Q: What does PET-OMAD-S (machine-learned potential) give for CaNi2As2 [P4/nmm] (-3% biaxial strain in the (001) plane)?
A: The E(ε) − E(0) is 11.49 meV/atom and the mean in-plane stress (negative in compression) is -3.752 GPa.

Task: estimate the GFN1-xTB (tight binding) result for Ti8Ir [I4/mmm] (under an applied pressure of 12 GPa).
Answer: mean atomic volume 15.8 Å3/atom

Task: estimate the r2SCAN result for PbSn2HgSe4 [Cmmm].
Answer: density ρ 7.441 g/cm3, average nearest-neighbor distance ⟨d_NN⟩ 2.963 Å, a-axis lattice constant 8.427 Å, length of lattice vector b 12.03 Å, c-axis length 4.233 Å and ⟨d_NN⟩ (Se site, 6-fold coordination) 2.994 Å

Q: What does PET-OMat-S+D3(BJ) (machine-learned potential) give for Mg2HgZn2S5 [I-4m2]?
A: The mean atomic volume is 21.8 Å3/atom.

Q: What does r2SCAN-L give for ZrTiV2Pd12 [I4/mmm]?
A: The magnetization M is 0.18 μ_B/atom.

Q: What does MACE-MPA-0 (machine-learned potential) give for Mg3HfAu4 [P4/mmm]?
A: The shear modulus (VRH average) is 33.66 GPa, the Hill-averaged Young's modulus is 88.97 GPa, the C11 is 106.1 GPa, the C12 is 71.94 GPa, the C13 is 70.26 GPa and the C33 is 110.9 GPa.

Task: estimate the PBEsol result for Au8Ba2Bi3Sb [Pm].
Answer: mean atomic volume 24.4 Å3/atom

Task: estimate the r2SCAN result for CaAgBi [P63mc].
Answer: mean atomic volume 26.6 Å3/atom

Task: estimate the r2SCAN result for OsTeSe [P2/m].
Answer: ⟨d_NN⟩ (Os site, 6-fold coordination) 2.566 Å

Q: What does PET-OMat-S (machine-learned potential) give for Mg2Cd3S4Te [R3m]?
A: The B_0 is 48 GPa.

Task: estimate the HSE06+D3(BJ) result for C8H6N2O2Te4 [P-1] (-1% biaxial strain in the (010) plane).
Answer: calculated bandgap 0.00 eV

Task: estimate the LDA result for Ir5Ag [P4/mmm].
Answer: density of states within about 0.2 eV of the Fermi energy 0.856 states/eV per atom

Task: estimate the HSE06+D3(BJ) result for P [P2/m].
Answer: B_0 40 GPa
Experimentally, P (red) has a bulk modulus of 10.9 GPa (298 K).

Task: estimate the evGW@r2SCAN result for tetragonal CaTiO3 [I4/mcm].
Answer: calculated minimum vertical band gap 4.995 eV
When CaTiO3 (orthorhombic perovskite, Pnma) is measured, the smallest direct gap is 3.5 eV (Gamma-Gamma, approximate).

Q: What does r2SCAN give for Rh3Cu2Ag2 [I4mm]?
A: The mean atomic volume is 14.1 Å3/atom.

Q: What does r2SCAN+rVV10 give for rhombohedral CrCl3 [R-3]?
A: The mean atomic volume is 21.9 Å3/atom.
As measured, CrCl3 (P3212) has a volume of 22.60 Å³/atom (diffraction).

Q: What does LDA give for Sn2Te3 [P1] (+1% (001) biaxial strain)?
A: The calculated minimum vertical band gap is 0.539 eV.

Task: estimate the MS-PBEl result for La9Co2NiBi3 [P-3m1] (remark: doubtful: the cells may differ in a second way, such as a distortion that only some of them made, so their differences needn't come from the stated change).
Answer: density of states within about 0.4 eV of the Fermi energy 0.940 states/eV per atom

Q: What does PBEsol give for TiPtIn [P63/mmc]?
A: The density of states within about 0.2 eV of the Fermi energy is 0.667 states/eV per atom.

Q: What does r2SCAN+rVV10 give for WMo2Ni2 [I4mm] (-0.8% uniaxial deformation along [001])?
A: The density of states within about 0.2 eV of the Fermi energy is 0.313 states/eV per atom.

Task: estimate the HSE06 result for As4Te3 [R-3m] (+1.6% biaxial strain in the (0001) plane, other dimensions held).
Answer: calculated bandgap 0.00 eV

Q: What does MACE-MPA-0 (machine-learned potential) give for Pt5NiAg4 [P4/mmm]?
A: The C44 is 57.20 GPa, the ν_H is 0.348, the longitudinal sound speed in the polycrystalline material is 3.749 km s⁻¹, the transverse elastic wave velocity in the polycrystal is 1.809 km s⁻¹ and the Debye temperature Θ_D from the average sound velocity is 240.7 K.

Q: What does PBEsol give for Ba2HgAs2 [Cmc21] (-2.4% (001) biaxial strain, out-of-plane dimension fixed) (remark: doubtful: the gap is so narrow that the bands may be crossed or inverted)?
A: The calculated bandgap is 0.14 eV.

Task: estimate the r2SCAN result for Nb2Co3 [I4/mmm] (with the lattice vectors of Nb2Ru3).
Answer: density of states within about 0.2 eV of the Fermi energy 0.529 states/eV per atom, spin polarization near the Fermi level -1.85 % and highest spin moment of any atom 1.822 μ_B

Q: What does r2SCAN give for ZnHg2S3 [Cc]?
A: The calculated bandgap is 0.55 eV.

Task: estimate the PBEsol result for Ce2SnO [P4/nmm].
Answer: density of states within about 0.2 eV of the Fermi energy 3.470 states/eV per atom, spin polarization near the Fermi level 89.02 % and highest spin moment of any atom 0.753 μ_B

Q: What does vdW-DF-C09 give for CaTiF6 [Fm-3m]?
A: The E_form is -3.82 eV atom⁻¹.

Task: estimate the r2SCAN result for Sc5Pt4Sn [P4/mmm].
Answer: density ρ 9.888 g/cm3, average nearest-neighbor distance ⟨d_NN⟩ 2.876 Å, a-axis lattice constant 3.270 Å, c-axis length 17.66 Å and ⟨d_NN⟩ (Sn site, 8-fold coordination) 3.193 Å

Task: estimate the HSE06 result for TiCu2Al [P4/mmm].
Answer: mean atomic volume 13.8 Å3/atom
When TiCu2Al (Fm-3m) is measured, the volume is 13.66 Å³/atom (diffraction).

Task: estimate the PBEsol result for Rb2GeBr2I2 [I4/mmm] (-2% (001) biaxial strain).
Answer: mean atomic volume 36.9 Å3/atom

Task: estimate the rigid-ion Morse (force field) result for Sr2GeO4 [Fddd] (+0.8% uniaxial deformation along [100]).
Answer: E(ε) − E(0) 0.295 meV/atom and tension-positive uniaxial stress 0.715 GPa

Q: What does HSE06 give for MnAu5 [Cmmm]?
A: The magnetization M is 0.79 μ_B/atom.